Simulation summary

InPdZr [P6₃/mmc, hexagonal] / hybrid DFT (HSE06) / DOS near EF (about ±0.2 eV): 0.464 states/eV per atom / Voigt–Reuss–Hill shear modulus: 40.71 GPa / modulus of elasticity (Hill average): 110.2 GPa / VRH Poisson's ratio: 0.353 / polycrystalline longitudinal elastic wave velocity vl: 4.421 km/s / polycrystalline transverse sound velocity: 2.109 km/s
GeHfO₄ [P2₁/c, monoclinic] / DFT (r2SCAN) / direction-averaged hole mass mh (harmonic mean): 1.912 mₑ
trizirconium tetranitride (Zr₃N₄) [R3̄m, rhombohedral] / HISS / calculated minimum direct band gap: 2.598 eV [measured: Zr3N4 (cubic (c-Zr3N4), I-43d): band gap 1.6 eV]
ClLiO₂ [C2/c, monoclinic] / DFT (r2SCAN) / mean atomic volume: 12.1 Å³ per atom [measured: ClLiO2 (P42/ncm): volume 14.35 Å³/atom (293 K, diffraction)]